{"formula": "ScHfRuNi", "sg": "F-43m, #216", "xc": "SOGGA", "density of states within about 0.2 eV of the Fermi level [states/eV per atom]": 0.673, "mean Fermi velocity [10⁵ m/s]": 4.491}
{"formula": "Hf4PdGa", "sg": "I422, #97", "xc": "PBEsol", "formation energy [eV per atom]": -0.4}
{"formula": "NaInS2", "sg": "P-3m1, #164", "xc": "PET-OMat-S (machine-learned potential)", "elastic constant C44 [GPa]": 16.11, "Poisson's ratio (Hill average)": 0.270, "longitudinal speed of sound in a polycrystal [km/s]": 4.452, "transverse speed of sound in a polycrystal [km/s]": 2.501, "elastic Debye temperature [K]": 296.7}
{"formula": "ordered CuAlS0.5Se1.5", "sg": "C2, #5", "xc": "PBEsol", "remark": "doubtful", "static dielectric constant": 10}
{"formula": "Cs2MoOBr5", "sg": "I4mm, #107", "case": "+3% isotropic strain within the (001) plane", "xc": "PBEsol", "calculated band gap [eV]": 0.6}
{"formula": "SnSi6C", "sg": "Pm, #6", "case": "-2.25% isotropic strain within the (100) plane", "xc": "r²SCAN", "volume [Å³ per atom]": 18}
{"formula": "Zn5Ag3Al4", "sg": "Cm", "xc": "r²SCAN", "transverse speed of sound in a polycrystal [km/s]": 2.497, "elastic Debye temperature [K]": 331.4}
{"formula": "Ta2WRh", "sg": "Fm-3m, #225", "xc": "PBEsol", "bulk modulus [GPa]": 260}
{"formula": "A15 Cr3Pt", "sg": "Pm-3n, #223", "case": "pressurized to 1.5 GPa", "xc": "r²SCAN", "volume [Å³ per atom]": 12, "lab value": "Cr3Pt (Pm-3n) at ambient pressure: volume 13.03 Å³/atom (diffraction)"}
{"formula": "TiNb2Co", "sg": "Imm2", "case": "on the lattice of TiMo2Co", "xc": "r²SCAN", "calculated band gap [eV]": 0.0}
{"formula": "ordered Mg0.5Cd0.25Hg0.25Te", "sg": "P3m1, #156", "case": "-1% isotropic strain within the (0001) plane", "xc": "HSE06", "calculated smallest direct gap [eV]": 1.368, "energy relative to the unstrained cell [meV/atom]": 1.550, "mean in-plane stress, positive in tension [GPa]": -0.724}
{"formula": "La2InAl", "sg": "Fm-3m", "xc": "HSE06", "remark": "doubtful: it includes the strain energy of another functional's geometry", "formation energy [eV per atom]": -0.5}